{"formula": "FeIn2VO6", "sg": "Pca21", "xc": "r2SCAN+U", "highest magnetic moment on any atom [μB]": 3.84, "μ_0M_s [T]": 0.20, "magnetic energy difference ΔE = E_other − E_FM (lowest-energy other order) [meV per magnetic atom]": -92}
{"formula": "cesium manganese iodide Cs3MnI6", "sg": "P2_1/c", "xc": "r2SCAN+U+rVV10", "remark": "the magnetic order is undecided", "highest magnetic moment on any atom [μB]": 4.62, "μ_0M_s [T]": 0.10, "magnetic energy difference ΔE = E_other − E_FM (lowest-energy other order) [meV per magnetic atom]": 0.0}
{"formula": "calcium molybdenum oxide CaMoO3", "sg": "Pnma", "xc": "r2SCAN+U", "highest magnetic moment on any atom [μB]": 1.02, "μ_0M_s [T]": 0.00, "magnetic energy difference ΔE = E_other − E_FM (lowest-energy other order) [meV per magnetic atom]": -62}
{"formula": "NbOF", "sg": "P4/mmm", "xc": "DFT (r2SCAN)", "remark": "the magnetic order is undecided", "highest magnetic moment on any atom [μB]": 0.62, "μ_0M_s [T]": 0.10, "modulus of the electron spin polarization P(E_F) [%]": 49, "magnetic energy difference ΔE = E_other − E_FM (lowest-energy other order) [meV per magnetic atom]": 4}
{"formula": "bismuth niobium oxide BiNbO5", "sg": "P3_1", "xc": "r2SCAN+rVV10", "remark": "the magnetic order is undecided", "highest magnetic moment on any atom [μB]": 0.58, "μ_0M_s [T]": 0.04, "magnetic energy difference ΔE = E_other − E_FM (lowest-energy other order) [meV per magnetic atom]": 0.0}
{"formula": "CaCu2O3", "sg": "C2/c", "xc": "r2SCANh", "highest magnetic moment on any atom [μB]": 0.66, "μ_0M_s [T]": 0.00, "magnetic energy difference ΔE = E_other − E_FM (lowest-energy other order) [meV per magnetic atom]": -41, "experiment": "CaCu2O3 (orthorhombic pseudo-ladder, Pmmn): ordered moment = 0.2 μB (single crystal, for Cu, neutron diffraction)"}
{"formula": "gallium chromium molybdenum telluride GaCrMoTe4", "sg": "P3m1", "xc": "r2SCAN+rVV10", "remark": "the magnetic order is undecided", "highest magnetic moment on any atom [μB]": 3.87, "μ_0M_s [T]": 0.21, "modulus of the electron spin polarization P(E_F) [%]": 82, "magnetic energy difference ΔE = E_other − E_FM (lowest-energy other order) [meV per magnetic atom]": 0.0}
{"formula": "A-type Ce2O3", "xc": "r2SCAN+U", "highest magnetic moment on any atom [μB]": 0.92, "μ_0M_s [T]": 0.00, "magnetic energy difference ΔE = E_other − E_FM (lowest-energy other order) [meV per magnetic atom]": -2}
{"formula": "Cu2CoSbO5", "sg": "P-1", "xc": "r2SCAN+U+rVV10", "remark": "the magnetic order is undecided", "highest magnetic moment on any atom [μB]": 2.59, "μ_0M_s [T]": 0.21, "magnetic energy difference ΔE = E_other − E_FM (lowest-energy other order) [meV per magnetic atom]": -17}
{"formula": "strontium scandium iridium oxide SrSc2IrO6", "sg": "P2_1/c", "xc": "DFT (r2SCAN)", "highest magnetic moment on any atom [μB]": 0.51, "μ_0M_s [T]": 0.00, "magnetic energy difference ΔE = E_other − E_FM (lowest-energy other order) [meV per magnetic atom]": -2}
{"formula": "Gd2TaO5", "sg": "P-1", "xc": "DFT (r2SCAN)", "remark": "the magnetic order is undecided", "highest magnetic moment on any atom [μB]": 6.85, "μ_0M_s [T]": 0.00, "magnetic energy difference ΔE = E_other − E_FM (lowest-energy other order) [meV per magnetic atom]": -4}
{"formula": "cobalt gallium germanide Co3GaGe3", "sg": "P-1", "xc": "DFT (r2SCAN)", "remark": "the magnetic order is undecided", "highest magnetic moment on any atom [μB]": 0.47, "μ_0M_s [T]": 0.00, "modulus of the electron spin polarization P(E_F) [%]": 0.00, "magnetic energy difference ΔE = E_other − E_FM (lowest-energy other order) [meV per magnetic atom]": -2}
{"formula": "Ba2CaMnSe4", "sg": "P4/mmm", "xc": "DFT (r2SCAN)", "highest magnetic moment on any atom [μB]": 4.37, "μ_0M_s [T]": 0.00, "magnetic energy difference ΔE = E_other − E_FM (lowest-energy other order) [meV per magnetic atom]": -14}
{"formula": "scandium magnesium silicide Sc4MgSi2", "sg": "P31m", "xc": "DFT (r2SCAN)", "remark": "the magnetic order is undecided", "highest magnetic moment on any atom [μB]": 0.89, "μ_0M_s [T]": 0.10, "modulus of the electron spin polarization P(E_F) [%]": 4}
{"formula": "Tb3V intermetallic", "sg": "Pnma", "xc": "DFT (r2SCAN)", "remark": "4f moments left out", "highest magnetic moment on any atom [μB]": 2.88, "μ_0M_s [T]": 0.00, "modulus of the electron spin polarization P(E_F) [%]": 0.00, "magnetic energy difference ΔE = E_other − E_FM (lowest-energy other order) [meV per magnetic atom]": -20}
{"formula": "TiTa7Fe4Ir6Sn8", "sg": "P-4m2", "xc": "DFT (r2SCAN)", "highest magnetic moment on any atom [μB]": 2.00, "μ_0M_s [T]": 0.00, "modulus of the electron spin polarization P(E_F) [%]": 0.00}
{"formula": "lithium manganese nitride LiMn8N12", "sg": "P-6m2", "xc": "DFT (r2SCAN)", "highest magnetic moment on any atom [μB]": 2.47, "μ_0M_s [T]": 0.20, "modulus of the electron spin polarization P(E_F) [%]": 35}
{"formula": "Ca3LaMnBi5 intermetallic", "sg": "C2/m", "xc": "DFT (r2SCAN)", "highest magnetic moment on any atom [μB]": 4.38, "μ_0M_s [T]": 0.00, "modulus of the electron spin polarization P(E_F) [%]": 0.00, "magnetic energy difference ΔE = E_other − E_FM (lowest-energy other order) [meV per magnetic atom]": -15}
{"formula": "iron selenide Fe2Se3", "sg": "Pmmn", "xc": "DFT (r2SCAN)", "highest magnetic moment on any atom [μB]": 3.28, "μ_0M_s [T]": 0.00, "magnetic energy difference ΔE = E_other − E_FM (lowest-energy other order) [meV per magnetic atom]": -452}
{"formula": "CrRu2Rh2", "sg": "R-3m", "xc": "DFT (r2SCAN)", "highest magnetic moment on any atom [μB]": 2.80, "μ_0M_s [T]": 0.00, "modulus of the electron spin polarization P(E_F) [%]": 0.00, "magnetic energy difference ΔE = E_other − E_FM (lowest-energy other order) [meV per magnetic atom]": -368}
{"formula": "copper ruthenium oxide Cu3RuO4", "sg": "C2/m", "xc": "DFT (r2SCAN)", "remark": "the magnetic order is undecided", "highest magnetic moment on any atom [μB]": 0.75, "μ_0M_s [T]": 0.00, "modulus of the electron spin polarization P(E_F) [%]": 0.00}
{"formula": "CuMnOSe", "sg": "P-3m1", "xc": "r2SCAN+rVV10", "highest magnetic moment on any atom [μB]": 3.76, "μ_0M_s [T]": 0.00, "modulus of the electron spin polarization P(E_F) [%]": 0.00, "magnetic energy difference ΔE = E_other − E_FM (lowest-energy other order) [meV per magnetic atom]": -37}
{"formula": "ruthenium iridium oxide RuIrO3", "sg": "P-1", "xc": "DFT (r2SCAN)", "highest magnetic moment on any atom [μB]": 0.76, "μ_0M_s [T]": 0.00, "modulus of the electron spin polarization P(E_F) [%]": 1}
{"formula": "zinc molybdenum oxide ZnMo2O4", "sg": "Fd-3m", "xc": "r2SCAN+U", "highest magnetic moment on any atom [μB]": 1.74, "μ_0M_s [T]": 0.00, "magnetic energy difference ΔE = E_other − E_FM (lowest-energy other order) [meV per magnetic atom]": -226}